crystal; symmetry; system; method; remark; result; experiment
VTaC₂ (10-10) surface; R-3m; t_film = 5.3 Å; DFT-PBE; -; "mean distance to the nearest neighbour 1.975 Å; distance between the film's outermost nuclei 4.267 Å; shortest distance between two atoms 1.902 Å"; -
ScS; Immm; Zr_Sc center, doped with 25% zirconium and biaxially strained by -0.75% in the (110) plane; DFT-PBEsol; -; density of states within about 0.4 eV of the Fermi level 0.535 states/eV per atom; -
PtPdSi; I-4m2; Ge_Si center, 1-in-8 replacement; DFT-PBEsol; -; "lattice constant a 4.022 Å; lattice constant c 5.673 Å; mean distance from the doped site to its 8 nearest neighbours 2.501 Å; change in volume per atom 0.871 %"; -
MnZn; Pm-3m; (110) surface, 8.3 Å film; MACE-MPA-0 (machine-learned potential); -; surface energy 1.4 J/m2; -
BaTiTe₂H₂; Pmm2; V_H (q = 0) center (1-fold site), biaxially strained by +0.75% in the (100) plane (ordered-cell indices), supercell of 24 atoms; DFT (LDA); -; "net spin moment of the cell 0.999 μB; largest spin moment on one atom 0.473 μB"; -
TiHf2NbO8; Pmmm; neutral Hf vacancy (site 1 of 2), 36-atom cell, from the pure elements; SevenNet-0 (machine-learned potential); -; defect formation energy 8.4 eV; -
Mn3Co3AsSb2; P-62m; -; MACE-MPA-0 (machine-learned potential); -; "elastic constant C44 46.52 GPa; highest zone-centre vibration of the computed cell 271.5 cm⁻¹"; -
Cd3SeS2; Imm2; (100) surface, 6.3 Å film; HSE06@PBE; -; ionization energy 6.4 eV; -
Co₃Se₄ (001) surface; C2/m; t_film = 5.4 Å; DFT-PBE; -; "mean distance to the nearest neighbour 2.218 Å; distance between the film's outermost nuclei 4.470 Å; shortest distance between two atoms 2.182 Å"; -
alpha-GeTe; R3m; (11-20) surface, 6.3 Å film; PBE0@PBE; -; electron affinity 3.9 eV; GeTe (R3m): electron affinity 4.2 eV (2e+20 carriers per cm³, from Al-Al2O3-GeTe junction, tunnelling)
CsI; Fm-3m; (001) surface, 11.4 Å film; DFT-r2SCAN; -; electron affinity 1.1 eV; CsI (Pm-3m): electron affinity 0.1 eV
α-W; -; Mo_W center, 6.25% Mo doping; DFT (LDA); -; "lattice constant a 3.141 Å; mean distance from the doped site to its 8 nearest neighbours 2.718 Å; change in volume per atom -0.176 %"; -
ordered Ge₀.₅SiSn₀.₅C; P3m1; N_C center (site 4 of 4), 1-in-12 replacement; DFT-PBE; -; substitution energy -0.1 eV; -
Hf₂Si₃C₅; P3m1; Y_Hf center (site 1 of 2), 1-in-8 replacement; DFT-r2SCAN; -; "lattice constant a 3.269 Å; lattice constant c 13.67 Å; mean distance from the doped site to its 4 nearest neighbours 2.252 Å; change in volume per atom 1.056 %"; -
ordered Sn₀.₅Si₀.₅C (11-20) surface; R3m; t_film = 8.4 Å; PET-OMat-S (machine-learned potential); -; surface energy 1.8 J/m2; -
hexagonal InN (11-20) surface; -; t_film = 9.0 Å; DFT-PBE; -; theoretical band gap 0.4 eV; bulk InN (P63mc): band gap 0.7 eV (photoluminescence)
Co₂PdNi₄; C2/m; -; DFT-PBE; -; "density of states within about 0.4 eV of the Fermi level 1.353 states/eV per atom; spin polarisation near the Fermi level -69.72 %; largest spin moment on one atom 1.796 μB"; -
ordered Sn₀.₅Ge₀.₅Se₀.₅Te₀.₅ (11-20) surface; R3m; t_film = 8.4 Å; DFT-r2SCAN; -; "mean distance to the nearest neighbour 2.692 Å; distance between the film's outermost nuclei 6.330 Å; shortest distance between two atoms 2.630 Å"; -
Ga₃PSb₂ (100) surface; Imm2; t_film = 8.3 Å; DFT (LDA); doubtful: it includes the strain energy of another functional's geometry; surface energy 0.7 J/m2; -
monteponite (CdO); -; -; DFT (LDA); -; volume 13 Å³/atom; volume 12.94 Å³/atom (diffraction)
AlCl3; C2/m; sheet, 2 layers; DFT (LDA); -; theoretical smallest direct gap 5.096 eV; -
InGaBAs₃; P3m1; -; DFT (LDA); doubtful: it includes the strain energy of another functional's geometry; energy of formation 0.1 eV/atom; -
ordered Mg₀.₅Cd₀.₅Se (11-20) surface; P3m1; t_film = 4.3 Å; HSE06@PBE; -; theoretical band gap 3.4 eV; -
ordered Zn₂Sn₀.₅Si₀.₅O₄; I-4; In_Zn center, 1-in-8 replacement; DFT-PBE; doubtful: it includes the strain energy of another functional's geometry; substitution energy 0.9 eV; -